Simulation summary

We ran r2SCAN+rVV10 on mercury thioindate thiospinel and found that its computed least direct gap is 1.24 eV. Measurements on HgIn2S4 (Fd-3m) find a smallest direct gap of 1.75 eV (optical reflection). We ran HSE06 on Pb8Ti7GeO32 in Fmm2 and found that its volume is 11.9 Å³/atom.